When Ba4SrPbN2Bi2 (No. 65) is calculated with DFT (r2SCAN), the calculated smallest direct gap is 0.287 eV.
When C10H6S2 (No. 2) (in the C10H6Se2 lattice) is calculated with r2SCAN+D3(BJ), the calculated smallest direct gap is 2.671 eV.
We ran hybrid DFT (HSE06) on ScInBr6 (Fm-3m) and found that its calculated smallest direct gap is 1.981 eV.
When Cd2MgSe2Te (No. 156) is calculated with HSEsol, the calculated smallest direct gap is 1.486 eV and the median energy of the optical transitions is 5.692 eV.
We ran DD-RSH-CAM on Ba2SrCl6 (No. 189) (in the Ba2SrBr6 lattice) and found that its calculated smallest direct gap is 7.250 eV.
We ran DD-r2SCANH on ZnSiCl6 (No. 148) and found that its calculated smallest direct gap is 4.652 eV.
When magnesium metagermanate (No. 99) is calculated with hybrid DFT (HSE06), the calculated smallest direct gap is 4.408 eV. Experimentally, MgGeO3 (Pbca) has an optical gap of 5.68 eV (polycrystal, 295 K, diffuse reflectance).
We ran HSE12s on Cs2CdSbH (No. 11) (in the Cs2CdAsH lattice) and found that its calculated smallest direct gap is 1.661 eV and its median energy of the optical transitions is 4.254 eV.
We ran GW (G0W0 from r2SCAN) on InGaSSe (R3m) and found that its calculated smallest direct gap is 1.789 eV.
We ran hybrid DFT (HSE06) on Ge6Se5Te (No. 12) and found that its calculated smallest direct gap is 0.317 eV.
We ran hybrid DFT (HSE06) on Sn3Cl4Br2 (No. 164) and found that its calculated smallest direct gap is 3.104 eV.
When ordered CdSe0.5Te0.5 (No. 156) (+4.5% shear deformation between [0001] and [11-20]) is calculated with TPSS, the calculated smallest direct gap is 0.395 eV.
We ran hybrid DFT (HSE06) on PbMg2S3 (P3m1) and found that its calculated smallest direct gap is 2.368 eV.
We ran rVV10 on C5H6O2 (No. 14) and found that its calculated smallest direct gap is 2.697 eV.
We ran HSE06+D3(BJ) on C10F8 (No. 14) and found that its calculated smallest direct gap is 4.069 eV.
When calcium bromide (No. 166) is calculated with DFT-LDA, the calculated smallest direct gap is 4.603 eV.
We ran B3LYP on magnesium indium selenide (No. 111) and found that its calculated smallest direct gap is 2.164 eV.
We ran hybrid DFT (HSE06) on ordered AlP0.8Sb0.2 (No. 160) (uniaxial strain ∥ [0001]: +1.5%, transverse dimensions constant) and found that its calculated smallest direct gap is 1.462 eV, its energy relative to the unstrained cell is 2.434 meV/atom and its uniaxial stress, positive in tension is 2.411 GPa.
When ordered K1.5Rb1.5H2Br (No. 5) is calculated with hybrid DFT (HSE06), the calculated smallest direct gap is 4.656 eV.
When SbS2 (No. 12) (under biaxial strain of -3% in the (001) plane) is calculated with GW (G0W0 from r2SCAN), the calculated smallest direct gap is 2.141 eV.
We ran hybrid DFT (HSE06) on Li2BeSiTe4 (No. 1) and found that its calculated smallest direct gap is 1.392 eV.
When mercury(I) sulfate (No. 13) (under biaxial strain of +1.2% in the (001) plane) is calculated with HSE06@PBE, the calculated smallest direct gap is 3.979 eV.
We ran rev-vdW-DF2 on orpiment (arsenic(III) sulfide) (under biaxial strain of +1% in the (010) plane) and found that its calculated smallest direct gap is 1.821 eV. When unstrained As2S3 (phase not stated) is measured, the smallest direct gap is 2.9 eV (single crystal, 10 K, strong direct-transition edge, optical absorption).
We ran HSE06+D3(BJ) on TiSOCl6 (No. 2) ((001)-plane biaxial strain: -3%, cell clamped out of plane) and found that its calculated smallest direct gap is 3.677 eV.